compound  symmetry  case  method  remark  result  observed
defect stannite ZnGa2Se4  I-42m  -  SCAN+rVV10  doubtful: it includes the strain energy of another functional's geometry  energy of formation -0.7 eV per atom  -
BIn4Sb5  #160  -  HSE06  -  energy of formation 0.1 eV per atom  -
AlGaN2  #31  -4.5% (001) biaxial strain  PBEsol  -  volume 10 Å³ per atom  -
CrIrSe  #63  -  HSE06+D3(BJ)  -  energy of formation 0.0 eV per atom  -
AlCu2ScSe4  #121  +0.5% (001) biaxial strain  r2SCAN  -  energy relative to the unstrained cell 0.257 meV/atom; mean in-plane stress, positive in tension 0.360 GPa  -
CGe3Si6  #8  uniaxially strained by -1.5% along [001]  HSE06  -  computed band gap 0.6 eV  -
AgAcPH  P4/nmm  -  mBEEF  -  volume 19 Å³ per atom  -
AgCd2InS4  #8  -  HSE06  -  computed smallest direct gap 1.258 eV  -
La2Pd2GeAs  P-6m2  at 2 GPa  r2SCAN+SOC  -  computed band gap 0.0 eV  -
BaO6Pd2Ra3  #5  -  PBEsol  doubtful: the cell and its end members may not have kept one structure  energy of mixing from Ra2PdO3 and Ba2PdO3 in the Immm structure 1.808 meV/atom  -
IrLaP  #194  -  HSE06  doubtful: the average over energy may be far from the value at the Fermi level itself, and can even change the other way  density of states within about 0.2 eV of the Fermi level 0.696 states/eV per atom  -
NbBrCl  P3m1  -  rVV10  doubtful: the cells may be in different spin or electronic states, so their differences needn't come from the stated change  energy of formation -1.0 eV per atom  -
I6Li2Ti  #148  -  rev-vdW-DF2  doubtful: it includes the strain energy of another functional's geometry  energy of formation -1.3 eV per atom  -
AuBr2ClNa4  #10  -  r2SCAN  -  energy of formation -1.5 eV per atom  -
YAgNiGe2  I-4m2  -  PBEsol  -  density of states within about 0.2 eV of the Fermi level 0.408 states/eV per atom; shear modulus (Hill average) 47.37 GPa; Young's modulus (Hill average) 125.0 GPa; elastic constant C11 164.0 GPa; elastic constant C12 74.87 GPa; elastic constant C13 95.24 GPa  -
AlGaHg2  #12  -  HSE06  -  lowest optical phonon at the zone centre (negative if imaginary) 43.66 cm⁻¹  -
Ba3O2Se  #164  -  PBEsol  -  lowest optical phonon at the zone centre (negative if imaginary) 37.56 cm⁻¹; mean electronic relative permittivity 5.158; long-wavelength refractive index (mean over directions) 2.271  -
ScZn2SbS6  R3  -  MACE-MPA-0 (machine-learned potential)  -  bulk modulus 74 GPa  -
MgSe2Zn  #160  -  PBEsol  -  elastic constant C13 36.22 GPa; elastic constant C33 96.76 GPa; elastic constant C44 15.88 GPa; Poisson's ratio (Hill average) 0.340; longitudinal speed of sound in a polycrystal 4.384 km/s; transverse speed of sound in a polycrystal 2.157 km/s  -
CdCsLiO2  #12  -  r2SCAN  -  mean electron mass 0.35 electron masses  -
Sn3AuN  Pm-3m  -  HSE06  -  energy of formation 0.6 eV per atom  -
CaCoMnP2  #119  -  HSE06  -  computed band gap 0.0 eV  -
Hg2PdCu3  P-3m1  -  HSEsol+SOC  -  density of states within about 0.2 eV of the Fermi level 0.237 states/eV per atom  -
CdTe3Zn2  #20  -  r2SCAN  -  hole mass (harmonic mean over directions) 0.223 m_e  -
thortveitite-type Lu2O7Si2  -  -  r2SCAN+D3(BJ)  -  volume 12 Å³ per atom  volume = 12.51 Å³/atom (293 K, diffraction)
As2BaSb2Sr3Zn2  #6  -  LDA  -  energy of formation -0.9 eV per atom  -
BaBi2Al2O7  R32  -1.5% biaxial strain in the (0001) plane  HSE06  -  lattice constant a 5.441 Å; lattice constant c 24.52 Å; density 5.716 g/cm³; mean distance to the nearest neighbour 1.884 Å; shortest distance from Bi to its first shell of neighbours 2.052 Å; longest distance from Bi to its first shell of neighbours 2.052 Å  -
Ba2OS  #166  -  r2SCAN+D3(BJ)  -  computed smallest direct gap 2.435 eV  -
Nb3WO8  R3m  -  rVV10  -  bulk modulus 97 GPa  -
Mg2KGaS4  I-42m  on the lattice of Mg2AgGaS4  PBEsol  without LO-TO splitting  top optical phonon 410 cm⁻¹  -
O8SnZr3  #121  -  HSE06  doubtful: it includes the strain energy of another functional's geometry  energy of mixing from ZrO2 and SnO2 in the P42/nmc structure -12.13 meV/atom  -
Cu2ZrP2  P-3m1  +3% uniaxial strain along [0001]  r2SCAN  -  lowest optical phonon at the zone centre (negative if imaginary) 108.1 cm⁻¹  -